First-principles data

Cu4TiMg (space group P4/mmm), V_{Cu}^{0} (14-fold site), supercell of 24 atoms; LAK; density of states within about 0.4 eV of the Fermi level 0.469 states/eV per atom; spin polarisation near the Fermi level 11.54 %; largest spin moment on one atom 0.573 μB
GaAuAg2F6(010) (space group C2/m), 8.5 Å thin film; PBEsol; surface energy 0.2 J/m2
Ta2Hf3Ge3 (space group P63/mcm), As_{Ge}, 1/12 substitution; PBEsol; density of states within about 0.4 eV of the Fermi level 0.576 states/eV per atom
TaKO3 (space group C2/c); HISS; calculated smallest direct gap 5.769 eV [expt.: TaKO3 (Pm-3m): smallest direct gap = 4.35 eV (single crystal, spectroscopic ellipsometry)]
BiZn2Y5 (space group I4/mcm), Zr_{Y} (14-fold site), 1/20 substitution; r²SCAN+SOC; density of states within about 0.4 eV of the Fermi level 0.849 states/eV per atom
ordered In0.4Ga0.2Al0.4N (space group I-4m2), V_{N}^{0} (next to 2 Al and 2 Ga), supercell of 50 atoms; r2SCAN; mean outward shift of the defect site's first shell of neighbours 0.056 Å; largest shift of a host atom 0.155 Å
Sc5ZrRh4 (space group P4/mmm), (110) surface, 4.5 Å film; r2SCAN; mean distance to the nearest neighbour 2.643 Å; distance between the film's outermost nuclei 2.323 Å; shortest distance between two atoms 2.577 Å
Rh4Cr3 (space group C2/m); SOGGA11 (remark: doubtful: it includes the strain energy of another functional's geometry); formation energy -0.1 eV/atom
Ir3Fe (space group Pm-3m), Cu_{Fe}, 1/8 substitution; r²SCAN+rVV10; density of states within about 0.4 eV of the Fermi level 0.937 states/eV per atom; spin polarisation near the Fermi level 17.25 %; net spin moment of the cell 26.05 μB; largest spin moment on one atom 3.268 μB
CuMgSb (space group Cmc21), Li_{i}^{0}, 24-atom cell, μi = μi(pure element); SevenNet-l3i5 (machine-learned potential); formation energy -0.2 eV
ordered BeZn0.5Cd0.5Si2P4 (space group C2); PET-OMat-S (machine-learned potential); transverse speed of sound in a polycrystal 3.833 km/s; elastic Debye temperature 476.9 K
AgRb2PS4 (space group P-1); HSE06; formation energy -0.9 eV/atom